{"compound": "orthorhombic VWZr₂S₈", "space_group": "Pmm2, #25", "method": "r2SCAN+D3(BJ)", "average volume per atom [Å³ per atom]": 19.9}
{"compound": "NiAs-type SnPt", "space_group": "P6₃/mmc, #194", "method": "DFT-LDA", "average volume per atom [Å³ per atom]": 19.5, "measured": "volume 19.91 Å³/atom (diffraction)"}